Computed values

| Formula | Symmetry | Case | Method | Remark | Result | experiment |
|---|---|---|---|---|---|---|
| ZnB2O4 | Cccm | - | GGA-PBEsol | without LO-TO splitting | top zone-centre optical mode 1229 cm⁻¹ | - |
| Sc4InGaC2 | P-6m2 | - | SevenNet-l3i5 (machine-learned potential) | - | E_form -0.58 eV/atom | - |
| Au₂GaAlSe₄ | I4̄2m | - | GGA-PBEsol | without LO-TO splitting | top zone-centre optical mode 337 cm⁻¹ | - |
| ZnInAsTe | R3m | - | MS2 | - | theoretical E_gap 0.45 eV | - |
| Cs₂KRhH₆ | Fm3̄m | - | DFT-LDA | - | ν_VRH 0.279; polycrystalline longitudinal elastic wave velocity v_l 3.285 km s⁻¹; polycrystalline transverse sound velocity 1.818 km s⁻¹; θ_D from elastic constants 240.1 K | - |
| In₂CS | I4̄2d | - | OFR2 | - | average electron effective mass 0.07 m₀ | - |
| LaFClI | R3m | - | PBEsol+D3 | - | E_form -3.01 eV/atom | - |
| TmBi2O4Br | P4/mmm | -0.75% biaxial strain in the (001) plane | GGA-PBEsol | - | net magnetic moment μ 0.25 μB per atom | - |
| InBiTa₂O₈ | P1̄ | - | HSE | - | first-shell Bi bond distance (max.) 2.841 Å | - |
| ordered Mg₀.₅Zn₀.₅O | P4/mmm | uniaxial ε_[110] = +1%, ε_⊥ = 0 | rigid-ion Morse (force field) | - | strain energy 0.843 meV per atom; uniaxial tensile stress (negative in compression) 2.837 GPa | - |
| tin monotelluride | Cmcm | - | rVV10 | doubtful: it relaxed to a cell whose proportions differ from the given one's by over 8% | electronic density of states near the Fermi level (within about 0.2 eV) 0.276 states/eV per atom; mean Fermi speed 5.195 10⁵ m/s | - |
| Cu₄SnSiS₆ | Cm | -3.6% biaxial (001) strain at constant perpendicular cell length | GGA-PBEsol | - | theoretical lowest direct bandgap 0.433 eV | unstrained Cu2Sn0.5Si0.5S3 (alloy, Cc): band gap 1.4 eV |